First-principles data

According to DFT-r2SCAN, Sc2Ge2Te5 (Cm) (remark: doubtful) has an electron effective mass of 0.79 m_e. According to DFT-r2SCAN, NbPd2 (#69) has an elastic Debye temperature of 279.8 K. According to r²SCAN+rVV10, the PtNi5Al6(010) surface (#65) (thickness t = 12.3 Å) has a work function of 4.9 eV. At the r²SCAN+rVV10 level, Hf5TiC6 (#123) shows a density of states within about 0.4 eV of the Fermi level of 0.129 states/eV per atom. At the DFT-HSE06 level, the perovskite cadmium metastannate(100) surface (thickness t = 5.6 Å) shows a calculated band gap of 2.4 eV. Experiment gives bulk CdSnO3 (Pnma) a band gap of 3.0 eV (powder). At the OFR2 level, a neutral Ir vacancy defect (next to 6 La and 3 Sb) in LaIrSb (#157) (supercell of 27 atoms) shows a density of states within about 0.4 eV of the Fermi level of 0.496 states/eV per atom. According to DFT (LDA), a Pb dopant on a Rh site in ScZnRhO4 (#74) (1 in every 4 substituted) (remark: doubtful) has a net spin moment of the cell of 0.007 μB and a largest spin moment on one atom of 0.001 μB. According to DFT (LDA), the (11-20) surface of IrRhCoNi (R3m) (7.9 Å film) (remark: doubtful: it includes the strain energy of another functional's geometry) has a surface energy of 3.3 J/m2. At the rMS-RPBEl level, a thin film exposing the (110) face of Sr4ZnIn (around 8 Å in thickness) shows a density of states within about 0.2 eV of the Fermi level of 0.876 states/eV per atom. At the optB88-vdW level, neutral antisite Pd on the As sublattice in Pd4Cu3As (#139) (pure-element reservoirs, 32-atom supercell) (remark: doubtful: it includes the strain energy of another functional's geometry) shows a formation energy of 0.0 eV. At the r²SCAN+SOC level, neutral antisite Rh on the Sn sublattice (site 1 of 3) in Ba2RhIr3Sn4 (#115) (supercell of 30 atoms) shows a density of states within about 0.4 eV of the Fermi level of 0.623 states/eV per atom. According to PET-OMAD-S (machine-learned potential), In2TaNbN4 (#187) has a formation energy of -0.5 eV/atom. According to DFT-r2SCAN, Ni substituting for Pt (site 4 of 4) in VPt9Pd2 (P4/mmm) (1 in 36) has a density of states within about 0.4 eV of the Fermi level of 1.249 states/eV per atom. According to HSE12, a neutral Ti vacancy (site 2 of 3) in Ti7Co3 (P63mc) (40-atom cell) has a density of states within about 0.4 eV of the Fermi level of 0.599 states/eV per atom. At the DFT-r2SCAN level, neutral antisite Pd on the Te sublattice in SrPdTe (#194) (pure-element reservoirs, 24-atom supercell) shows a formation energy of 2.7 eV. At the DFT-r2SCAN level, the CaBiO2Cl(010) surface (#11) (thickness t = 8.2 Å) shows an ionization potential of 6.0 eV. At the Stillinger-Weber (force field) level, the (010) surface of Cd2ZnSe3 (Imm2) (12.6 Å film) shows a surface energy of 0.8 J/m2. According to PET-OMAD-S (machine-learned potential), the neutral C interstitial in MoPt2SiGe2 (#26) (pure-element reservoirs, 24-atom supercell) has a formation energy of 2.2 eV. At the DFT-PBEsol level, SnGe6Se5Te2 (#44) shows a volume of 24 Å³/atom. According to DFT-PBEsol, a neutral Sc vacancy defect (site 1 of 3) in Y3Sc5N8 (#12) (supercell of 32 atoms) (remark: doubtful: the moment doesn't fit the electron count, so bands are partly filled on this k-mesh) has a calculated widest gap near the Fermi level of 0.367 eV and a calculated gap between filled and empty levels of 0.000 eV. At the DFT-HSE06 level, the Sr2PtIn6(10-10) surface (#164) (thickness t = 22.8 Å) shows a density of states within about 0.2 eV of the Fermi level of 0.448 states/eV per atom. According to r²SCAN+D3(BJ)-ATM, the (010) surface of Rb2Na3Br5 (C2/m) (8.9 Å film) has a surface energy of 0.3 J/m2. According to PET-OMat-S (machine-learned potential), Ti2V6C4AsP3 (#8) has a volume of 12 Å³/atom. According to DFT-HSE06, the Rh2ZnIn5(001) surface (#84) (thickness t = 3.6 Å) (remark: doubtful: it includes the strain energy of another functional's geometry) has a surface energy of 1.3 J/m2. At the r²SCAN+D3(BJ) level, Na substituting for Mg (site 2 of 2) in Mg3CdO4 (Pmn21) (1 in 12) shows a calculated widest gap near the Fermi level of 2.575 eV and a calculated gap between filled and empty levels of 0.000 eV. At the TM level, La3YNi8 (#8) shows a density of states within about 0.4 eV of the Fermi level of 0.660 states/eV per atom. According to DFT-PBEsol, a Rh dopant on a Hf site in t-hafnium oxide (1 in every 8 substituted) has a calculated gap between filled and empty levels of 0.568 eV. At the HSE06+D3(BJ) level, a freestanding sheet of HfSeHBr (#160) (1 ML) shows a calculated smallest direct gap of 3.053 eV and a hole mass (harmonic mean over directions) of 0.504 m_e. At the r²SCAN-L level, AuAg2 (#71) shows a density of states within about 0.4 eV of the Fermi level of 0.276 states/eV per atom. At the DFT (LDA) level, a Ru dopant on an Ir site (next to 3 Al and 6 Th) in ThIrAl (#157) (1 in every 9 substituted) (remark: doubtful: it includes the strain energy of another functional's geometry) shows a substitution energy of 1.0 eV. At the DFT-r2SCAN level, neutral antisite Rh on the Ge sublattice (3-fold site) in Ca3Pt2Rh2Ge4 (#71) (supercell of 33 atoms) shows a mean outward shift of the defect site's first shell of neighbours of 0.040 Å and a largest shift of a host atom of 0.100 Å. At the DFT-r2SCAN level, the (0001) surface of CaMg3 (P63/mmc) (10.6 Å film) shows a mean distance to the nearest neighbour of 3.265 Å, a distance between the film's outermost nuclei of 8.299 Å and a shortest distance between two atoms of 3.187 Å.